DFT results

SnO2(0001) surface (P3_121), film 12.5 angstroms in thickness
functional: HSE06@PBE
calculated direct gap Eg,dir: 3.144 eV
lab value: SnO2 (P42/mnm): band gap = 3.6 eV (n-type)

In2GaSb3 (P3m1), (11-20) surface, 9.0 Å film
functional: DFT-PBEsol
⟨dNN⟩: 2.729 Å
slab thickness between the outermost nuclei: 7.626 Å
shortest nearest-neighbor distance: 2.637 Å

SnSi2Ge3(0 1 0) surface (Imm2), slab thickness 6.0 Å, H-passivated
functional: HSE06@PBE
calculated direct gap Eg,dir: 1.747 eV

zinc-blende AlP (F-43m), (110) surface, 7.8 Å film
functional: HSEsol
calculated energy band gap: 2.11 eV
lab value: bulk AlP (F-43m): band gap = 2.45 eV (300 K, indirect absorption edge)

GaInS2(1 0 0) surface (Pmn2_1), film 7.5 angstroms in thickness
functional: WC
remark: doubtful: it includes the strain energy of another functional's geometry
surface energy per unit area: 0.53 J m⁻²

HfCaO2F2(11-20) surface (R3m), film 3.7 angstroms in thickness
functional: DFT-PBE
calculated direct gap Eg,dir: 4.784 eV

GaInPAs (P-4m2), gallium-site cadmium, 1 in every 8, with +1.5% equibiaxial strain parallel to (001) in the ordered crystal's frame
functional: PET-OMAD-S (machine-learned potential)
substitution energy E_sub: 0.86 eV

Ni2Mo3 (C2/m)
functional: DFT (LDA)
calculated energy band gap: 0.00 eV

Fe3Bi3S8 (R-3m)
functional: DFT-PBE
volume: 23.1 Å³/atom

Si3As3N(0001) surface (P6_3/m), film 7.7 angstroms in thickness
functional: DFT-r2SCAN
conduction band minimum below the vacuum level: 4.19 eV

Pt5La (P6/mmm)
functional: DFT-PBEsol
volume: 18.3 Å³/atom
lab value: volume = 18.42 Å³/atom (diffraction)

Ge2STe (Cm), biaxial ε∥ = -2% in (100) ({0001} in hexagonal indices)
functional: DFT-PBEsol
calculated maximum gap around the Fermi energy: 0.324 eV
calculated gap between the highest occupied and lowest unoccupied levels: 0.324 eV

AlGaHgO4 (R3m)
functional: DFT (LDA)
remark: doubtful
direction-averaged hole mass mh (harmonic mean): 0.862 m₀

zinc-blende InP (F-43m), (110) surface, 12.6 Å film
functional: DFT-r2SCAN
remark: doubtful: it includes the strain energy of another functional's geometry
surface energy per unit area: 0.72 J m⁻²
lab value: surface energy = 0.86 J/m² (single crystal, (110) face, indentation bend fracture)

AlCoRhTi(1 1 0) surface (P4mm), film 4.2 angstroms in thickness
functional: revPBE
E_vac − EF: 4.15 eV

Ga3NAs2(11-20) surface (P3m1), film 3.7 angstroms in thickness
functional: DFT (LDA)
VBM depth below vacuum: 5.74 eV